DFT results

* hexagonal ZnSnO2 (P63mc): LDA theoretical Eg 0.61 eV
* BaZnH2O2At2 (Cm): r²SCAN+rVV10 (remark: doubtful: it includes the strain energy of another functional's geometry) E_f -1.52 eV atom⁻¹
* Sr2PdLiN (P4/mmm): PBEsol mean atomic volume 20.8 Å³ per atom
* cubic AuPt7 (Fm-3m): PBEsol intrinsic resistivity at 300 K 9.7 μΩ-cm
* cubic RhAu7 (Fm-3m): MS2 D(E) averaged from about 0.2 eV below to about 0.2 eV above EF 0.550 states/eV per atom
* tetragonal Ga2ScLa (P4/mmm), under uniaxial strain of -1% in the [001] direction: HISS D(E) averaged from about 0.2 eV below to about 0.2 eV above EF 0.443 states/eV per atom, ⟨vF⟩ 5.252 10⁵ m/s
* hexagonal Cu2YMg (P63/mmc): MS-B86bl mean atomic volume 18.7 Å³ per atom
* trigonal Mo3TiS4Te4 (P3m1), under uniaxial strain of -1% in the [11-20] direction: r²SCAN+D3(BJ) strain averaged over the two transverse directions 0.281 %
* tetragonal PtV8 (I4/mmm): PBEsol mean atomic volume 13.1 Å³ per atom
* tetragonal In5P2As2Sb (I-4m2): r2SCAN Debye temperature (elastic) 255.0 K
* GaAl2N3 (Imm2), at 10 GPa: TASK theoretical lowest direct band-gap energy E_dir 4.693 eV; vs measured: GaAl2N3 (alloy, P63mc): band gap 4.87 eV (film, optical transmittance and reflectance)
* orthorhombic Pb2BaO3 (Immm): AM05 me* 0.27 m_0
* tetragonal InCuBe2Te4 (I-42m): PET-OMat-S (machine-learned potential) E_f -0.30 eV atom⁻¹
* cubic V2WZr (Fm-3m): PBEsol lowest optical phonon frequency at Γ (imaginary shown as negative) 163.0 cm⁻¹, λep 1.427, electronic MFP λe (T = 300 K) 1.530 nm
* orthorhombic CuRuNbHf (Pmmm): r²SCAN+rVV10 mean atomic volume 16.0 Å³ per atom
* hexagonal VGe2 (vanadium digermanide) (P6222), same cell size and shape as TiGe2: HSE06 D(E) averaged from about 0.2 eV below to about 0.2 eV above EF 0.167 states/eV per atom
* orthorhombic SiGeO4 (P21212): r2SCAN ρ 5.446 g cm⁻³, average nearest-neighbor distance ⟨dNN⟩ 1.801 Å, lattice parameter a 4.185 Å, b-axis lattice constant 4.628 Å, unit cell dimension c 5.187 Å, mean distance between the silicon site and the 6 closest atoms 1.801 Å
* monoclinic Bi2OSe2 (C2/m): HSE06+D3(BJ) bulk modulus B0 36 GPa
* trigonal Mg5BaP4 (P-3m1), under uniaxial strain of +2.25% in the [1-100] direction: PBEsol (remark: without LO-TO splitting) ω_max(Γ) 343 cm⁻¹
* monoclinic PdTlRbF3Br (Pm): GW (G0W0 from HSE06) theoretical lowest direct band-gap energy E_dir 4.856 eV
* tetragonal AgTiMg4 (P4/mmm): PET-MAD-S 1.6 (machine-learned potential) second-order elastic constant C44 58.55 GPa, isotropic Poisson ratio (VRH) 0.304, aggregate compressional wave velocity VP 4.888 km/s, isotropic aggregate VS 2.592 km/s, Debye temperature (elastic) 318.9 K
* tetragonal RbLiMoO4 (rubidium lithium molybdate) (I-4): PET-OMat-S+D3(BJ) (machine-learned potential) (remark: without LO-TO splitting) ω_max(Γ) 856 cm⁻¹
* tetragonal ZnPtMo (P4mm): HSE06 mean atomic volume 14.8 Å³ per atom
* hexagonal SnPdZr (P63/mmc): PBEsol E_f -0.75 eV atom⁻¹